At the DFT (PBEsol) level, hexagonal Nb4InC2Se [P-6m2] shows an energy of formation of -0.64 eV per atom.
At the DFT (r2SCAN) level, a tungsten substitutional on molybdenum (W_Mo) in rhombohedral V2Mo2Al3 [R-3m] (1 in 8) shows a substitution energy of 0.31 eV.
According to DD-r2SCANH, orthorhombic MgVO3 [Cmcm] (remark: doubtful) has a theoretical widest gap near the Fermi level of 5.621 eV.
According to MS-PBEl, a neutral Ag vacancy in Rb2AgBr3Cl [Amm2] (28-atom cell, from the pure elements) (remark: doubtful: it includes the strain energy of another functional's geometry) has a defect formation energy of 1.55 eV.
At the SevenNet-l3i5 (machine-learned potential) level, Mg substituting for In in Cs2RbInI4 [P2/m] (1 in 4) shows a substitution energy of -0.73 eV.
At the hybrid DFT (HSE06) level, orthorhombic lead chloride shows a theoretical band gap of 3.96 eV. When PbCl2 (Pnma) is measured, the band gap is 4.86 eV (probably a direct gap, at an unstated temperature, from optical spectra, on microcrystals embedded in NaCl).
At the DFT (PBEsol) level, the (1 1 0) face of tetragonal Ti4MoNi [P4/mmm] (4.4 Å film) shows a work function of 4.27 eV.
According to r2SCAN+D3(BJ)-ATM, cubic Zr6In2N [Fm-3m] has a density of states within about 0.4 eV of the Fermi level of 0.941 states/eV per atom.